[PBE] Ba2ZnBi2 in Ibam, No. 72, under biaxial strain of +1.5% in the (010) plane: lattice parameter a = 7.491 Å, b = 14.43 Å, c-axis length = 7.303 Å, density = 6.378 g/cm³, ⟨dNN⟩ = 3.120 Å, minimum distance from Zn to its nearest neighbors = 2.909 Å [observed: Ba2ZnBi2 (Ibam): a = 7.28, b = 14.325, c = 7.089 Å (200 K, diffraction, on the paper's own axes)]
[MACE-MPA-0 (machine-learned potential)] Ni2InSb in Fm-3m, at 8 GPa: volume = 15.4 A^3/atom